Computed values

Calculations on cadmium aluminum selenide in Amm2, No. 38 with HSEsol yield a theoretical band-gap energy of 1.72 eV. In experiments on CdAl2Se4 (I-4), the band gap is 3.08 eV (13 K, optical energy gap).
Calculations on TbVO3 in Pnma with HSE06 (remark: 4f levels left out) yield a theoretical band-gap energy of 2.64 eV.
With HSE06, we obtain for Th2SnSe5 in Amm2 a theoretical band-gap energy of 0.00 eV.
Calculations on RbPbBrCl2 in P4/mbm, No. 127 with HSE06 yield a theoretical band-gap energy of 2.65 eV.